{"compound": "barium hydride nitride (Ba2NH)", "space_group": "R-3m, rhombohedral", "method": "r2SCAN", "ε_∞ (r2SCAN)": 6.38}
{"compound": "Rb2TeSe2", "space_group": "Cmc21, orthorhombic", "method": "r2SCAN", "ε_∞ (r2SCAN)": 6.40}
{"compound": "platinous bromide (PtBr2)", "space_group": "Pnnm, orthorhombic", "method": "r2SCAN", "ΔE_f [eV/atom]": -0.3, "experiment": "PtBr2 (phase not stated): formation enthalpy = -82 kJ/mol (298 K)"}
{"compound": "SrHg3", "space_group": "P63/mmc", "method": "r2SCAN, for the best-conducting or the mean polarisation", "first plasmon energy E_p (best-conducting or mean polarisation) [eV]": 6.64}
{"compound": "YCI", "space_group": "C2/m, monoclinic", "method": "r2SCAN+rVV10", "mean atomic volume [Å³ per atom]": 25, "experiment": "volume = 24.03 Å³/atom (diffraction)"}
{"compound": "antimony sulphoiodide (SbSI)", "space_group": "P3m1, trigonal", "method": "r2SCAN+D4", "total magnetic moment per atom [Bohr magnetons per atom]": 0.0}
{"compound": "BaLa2Se4", "space_group": "I-42d, tetragonal", "method": "HSE06", "calculated minimum direct band gap [eV]": 2.60}
{"compound": "Mg2AlB6", "space_group": "P6/mmm, hexagonal", "method": "r2SCAN", "density [g/cc]": 2.85, "E_compound − E_competing phases [meV per atom]": 1}
{"compound": "ZrCl3", "space_group": "C2/m", "method": "r2SCAN+D4", "density [g/cc]": 3.14, "E_compound − E_competing phases [meV per atom]": 4, "experiment": "ZrCl3 (phase not stated): density = 3 g/cm³ (291 K)"}
{"compound": "B2O3", "space_group": "Fdd2", "method": "r2SCAN, for one domain at 0 K", "unsigned longitudinal piezoelectric modulus d in the c direction [pC/N]": 2.2}
{"compound": "vanadium dioxide fluoride (VO2F)", "space_group": "Ima2, orthorhombic", "method": "r2SCAN+rVV10", "mean atomic volume [Å³ per atom]": 12}
{"compound": "Cs2BiNb5O15", "space_group": "P4bm, tetragonal", "method": "r2SCAN, on the structure from HSE06", "high-frequency dielectric constant calculated with r2SCAN": 4.88}